Computed values

r²SCAN predicts that In3Ga2Al3P8 in Cm (-0.75% biaxial strain in the (001) plane) (remark: doubtful) has a mean electron mass of 0.37 m_e. rev-vdW-DF2 predicts that beta-H$_2$NiO$_2$ (biaxially strained by +1.5% in the (0001) plane) has a largest spin moment on one atom of 1.589 μB, an energy relative to the unstrained cell of 1.921 meV/atom and a mean in-plane stress, positive in tension of 3.165 GPa. Experimentally, unstrained H2NiO2 (beta, brucite type, P-3m1) has an ordered moment of 2 μB (powder, for Ni, neutron diffraction).